DFT results

N12 gives fcc Au ((111) in-plane biaxial strain of +3%) an average volume per atom of 18 Å^3/atom. Experimentally, unstrained Au (Fm-3m) has a volume of 16.88 Å³/atom (293 K, diffraction).
rigid-ion Morse (force field) gives SiO2 in No. 82 (remark: doubtful) an average volume per atom of 16 Å^3/atom. Experimentally, SiO2 (P3221) has a volume of 13.03 Å³/atom (diffraction).
GGA-PBEsol predicts that InAlGa2Se6 in No. 8 has an average volume per atom of 23 Å^3/atom.
r2SCAN+D3(BJ)-ATM+SOC predicts that GaSCl in P21/m has an average volume per atom of 24 Å^3/atom.
SOGGA gives Ti2V2N3 in No. 12 an average volume per atom of 10 Å^3/atom.
BEEF-vdW predicts that CuAlSn2O6 in No. 146 has an average volume per atom of 11 Å^3/atom.
vdW-DF predicts that MgCd2Hg2Se5 in No. 119 has an average volume per atom of 32 Å^3/atom.
PET-MAD-S 1.6 (machine-learned potential) gives β-MoB2 in R-3m (at 2.5 GPa) an average volume per atom of 9 Å^3/atom. As measured, MoB2 (P6/mmm) at ambient pressure has a volume of 8.27 Å³/atom (diffraction).
SevenNet-l3i5 (machine-learned potential) gives SrHfF6 in Fm-3m an average volume per atom of 22 Å^3/atom. When SrHfF6 (P21/c) is measured, the volume is 15.94 Å³/atom (293 K, diffraction).
SevenNet-0 (machine-learned potential) predicts that Ba4PdP in No. 10 has an average volume per atom of 53 Å^3/atom.
r²SCAN gives TiZrNb2Si2 in I4mm an average volume per atom of 17 Å^3/atom.
GGA-PBEsol gives PtAuCuIn in F222 an average volume per atom of 16 Å^3/atom.
LDA predicts that zinc blende MgSe ((001) in-plane biaxial strain of +1.5%) has an average volume per atom of 26 Å^3/atom.
GGA-PBEsol predicts that InGa3AsBi3 in Amm2 has an average volume per atom of 31 Å^3/atom.
SCAN+rVV10 gives ilmenite-type ZnSiO3 in R-3 an average volume per atom of 9 Å^3/atom. In experiments on ZnSiO3 (C2/c), the volume is 11.05 Å³/atom (diffraction).
GGA-PBEsol gives BaCa3Zn4Ge4 in No. 12 (-0.8% axial strain in the [001] direction) an average volume per atom of 22 Å^3/atom.